{"formula": "MgZnO2", "sg": "R-3m", "case": "(10-10) surface, 5.3 Å film", "xc": "GGA-PBE", "calculated bandgap [eV]": 1.04, "observed": "MgZnO2 (alloy, P63mc): band gap = 4.5 eV (film)"}
{"formula": "Zn2STe", "sg": "R3m, #160", "case": "neutral sulfur vacancy, 28-atom cell", "xc": "HSE06@PBE", "calculated largest spacing between adjacent energy levels near the Fermi level [eV]": 1.600, "calculated HOMO-LUMO gap [eV]": 1.600, "observed": "undoped ZnS0.5Te0.5 (alloy): band gap = 2.36 eV"}
{"formula": "PtSTe", "sg": "P3m1, #156", "case": "2D slab, 1 layer", "xc": "GGA-PBE", "remark": "doubtful", "EA [eV]": 3.80}
{"formula": "Pb5SSe2Te2", "sg": "R3m", "case": "(11-20) surface, 6.6 Å film", "xc": "vdW-DF-C09", "ionization potential [eV]": 4.60}
{"formula": "Ga3Al2As5", "sg": "R3m", "xc": "GGA-PBEsol", "length of lattice vector a [angstrom]": 4.007, "lattice parameter c [angstrom]": 49.05}
{"formula": "Hf2SSe2Te", "case": "niobium atom occupying a hafnium lattice site (next to 2 S, 2 Se and 2 Te) in a sheet, 25% Nb", "xc": "r2SCAN+rVV10", "remark": "doubtful", "work function φ [eV]": 4.96}
{"formula": "TaNbN2", "sg": "Pmm2, #25", "case": "neutral nitrogen vacancy (next to 2 Nb and 4 Ta), 32-atom cell, from the pure elements", "xc": "PET-MAD-S 1.6 (machine-learned potential)", "defect formation enthalpy ΔH_f [eV]": 3.53}
{"formula": "Si", "case": "phosphorus on a lattice site, 1 in 32", "xc": "GGA-PBEsol", "calculated largest spacing between adjacent energy levels near the Fermi level [eV]": 0.486, "calculated HOMO-LUMO gap [eV]": 0.000, "observed": "undoped Si (adamantine, Fd-3m): band gap = 1.12 eV (300 K)"}